We ran r2SCAN+rVV10 on AgCmSe<sub>2</sub> (space group No. 113) and found that its cell volume per atom is 25.2 Å³/atom.
We ran DFT (r2SCAN) on Rb<sub>3</sub>AcAs<sub>2</sub>O<sub>8</sub> (space group No. 164) and found that its cell volume per atom is 19.0 Å³/atom.
When CuSrAtO<sub>6</sub> (space group No. 149) is calculated with r2SCAN+U, the cell volume per atom is 14.4 Å³/atom.
We ran DFT (r2SCAN) on Al<sub>5</sub>AgY<sub>6</sub> (space group No. 65) and found that its cell volume per atom is 23.6 Å³/atom.
We ran DFT (r2SCAN) on CsNa(BF4)2 (space group R-3) and found that its cell volume per atom is 15.2 Å³/atom.
When Sn4SiSe6 (space group Cc) is calculated with r2SCAN+rVV10, the cell volume per atom is 30.2 Å³/atom.
We ran DFT (r2SCAN) on Sr2Co2Ge2C (space group C2/m) and found that its cell volume per atom is 19.0 Å³/atom.
We ran DFT (r2SCAN) on CrVNb (space group No. 74) and found that its cell volume per atom is 14.4 Å³/atom.
We ran r2SCAN+U+rVV10 on Ni<sub>5</sub>Te<sub>4</sub>O<sub>12</sub>Br<sub>2</sub> (space group No. 15) and found that its cell volume per atom is 15.2 Å³/atom. Measurements on Ni5Te4O12Br2 (C2/c) find a volume of 15.45 Å³/atom (diffraction).
When Ga<sub>2</sub>BaTe<sub>2</sub>S<sub>2</sub> (space group No. 66) is calculated with r2SCAN+rVV10, the cell volume per atom is 30.9 Å³/atom.
When CdGdRbS<sub>3</sub> (space group No. 63) is calculated with r2SCAN+rVV10, the cell volume per atom is 27.0 Å³/atom.
When TlMn3Br8 (space group R-3m) is calculated with r2SCAN+U+rVV10, the cell volume per atom is 28.5 Å³/atom.